Task: estimate the DFT-HSE06 result for LiInGa₂F₈ (lithium indium gallium fluoride) [P3̄, #147].
Answer: computed band gap Eg 4.8 eV

Task: estimate the DFT-HSE06 result for ScGa₂MoO₆ (scandium gallium molybdenum oxide) [C2/c, #15].
Answer: computed band gap Eg 2.8 eV

Q: What does r2SCAN+rVV10 give for C16H28N2O16S2 [P-1]?
A: The computed band gap Eg is 3.2 eV.

Q: What does r2SCAN+rVV10 give for Tl₂SrNpBr₈ (thallium strontium neptunium bromide) [P2/m, #10]?
A: The computed band gap Eg is 1.2 eV.

Task: estimate the DFT-HSE06 result for Y₃AuSe₂ (yttrium gold selenide) [Immm, #71].
Answer: computed band gap Eg 0.0 eV

Q: What does DFT-HSE06 give for Rb₂NaVCl₆ (rubidium sodium vanadium chloride) [Fm3̄m, #225]?
A: The computed band gap Eg is 2.9 eV.

As measured, Cu3TaSe4 (P-43m) has a band gap of 2.43 eV (powder, optical absorption).
Q: What does DFT-HSE06 give for sulvanite-type Cu3TaSe4 [P-43m]?
A: The computed band gap Eg is 2.5 eV.

Task: estimate the DFT-HSE06 result for Li₂PaF₆ (lithium protactinium fluoride) [P3̄1m, #162].
Answer: computed band gap Eg 3.8 eV

Task: estimate the DFT-HSE06 result for KCeVCl₆ (potassium cerium vanadium chloride) [P3̄1c, #163].
Answer: computed band gap Eg 3.8 eV

Q: What does DFT-HSE06 give for BiV₅O₁₀ (bismuth vanadium oxide) [P1, #1]?
A: The computed band gap Eg is 0.9 eV.

Q: What does DFT-r2SCAN give for Nb4VNi4P4 [I4/m]?
A: The computed band gap Eg is 0.0 eV.

Q: What does DFT-HSE06 give for BaMnF₄ (barium manganese fluoride) [I4/mcm, #140]?
A: The computed band gap Eg is 4.8 eV.

Q: What does DFT-HSE06 give for MgB₂S₄O₁₆ [C2/c, #15]?
A: The computed band gap Eg is 8.5 eV.

Task: estimate the DFT-HSE06 result for C₁₃H₁₄N₄S [Pc, #7].
Answer: computed band gap Eg 4.2 eV

Q: What does DFT-HSE06 give for Ca₂BeMnO₅ (calcium beryllium manganese oxide) [Cmc2₁, #36]?
A: The computed band gap Eg is 2.9 eV.

Task: estimate the DFT-r2SCAN result for Ba7Cu3H17 [P31c].
Answer: computed band gap Eg 1.9 eV

Q: What does DFT-HSE06 give for Ba₆Bi₂NF [Fm3̄m, #225]?
A: The computed band gap Eg is 0.0 eV.

Task: estimate the DFT-HSE06 result for KNiTiS3 [P21/m].
Answer: computed band gap Eg 1.1 eV

Q: What does r2SCAN+U give for TiF3 [C2/c]?
A: The computed band gap Eg is 1.5 eV.

Task: estimate the DFT-HSE06 result for PuCuPO [P4/nmm, #129].
Answer: computed band gap Eg 0.0 eV

Task: estimate the DFT-HSE06 result for LiTlHg₂S₄ (lithium thallium mercury sulfide) [I4̄2m, #121].
Answer: computed band gap Eg 1.3 eV

Task: estimate the DFT-HSE06 result for MgRuTaO₆ (magnesium ruthenium tantalum oxide) [P4₂nm, #102].
Answer: computed band gap Eg 2.4 eV

Q: What does DFT-HSE06 give for C₂H₄N₄O₂S₂ [P2₁/c, #14]?
A: The computed band gap Eg is 4.2 eV.

Task: estimate the r2SCAN+rVV10 result for Fr2KCu2Cl6 [C2/m].
Answer: computed band gap Eg 0.0 eV

Q: What does DFT-HSE06 give for Pu(HF₂)F₂ [Cmcm, #63]?
A: The computed band gap Eg is 3.5 eV.

Task: estimate the DFT-HSE06 result for RbMnCr₂O₈ (rubidium manganese chromium oxide) [P1̄, #2].
Answer: computed band gap Eg 2.6 eV

In the lab, Se0.5Te0.5 (alloy, P3121) shows an optical gap of 0.75 eV (approximate, nominal composition, optical absorption).
Q: What does DFT-HSE06 give for TeSe [I4/mmm, #139]?
A: The computed band gap Eg is 0.0 eV.

Task: estimate the DFT-r2SCAN result for garnet-type Ca₃In₂Si₃O₁₂.
Answer: computed band gap Eg 4.6 eV

Task: estimate the DFT-HSE06 result for CsK2GaBr4 [Cmcm].
Answer: computed band gap Eg 3.7 eV

Q: What does r2SCAN+rVV10 give for CdSb₂S₄ [C2/m, #12]?
A: The computed band gap Eg is 1.4 eV.

Task: estimate the DFT-HSE06 result for BaNiB2O5 [P1].
Answer: computed band gap Eg 4.3 eV

Task: estimate the DFT-HSE06 result for VFeIrZn [F-43m].
Answer: computed band gap Eg 0.0 eV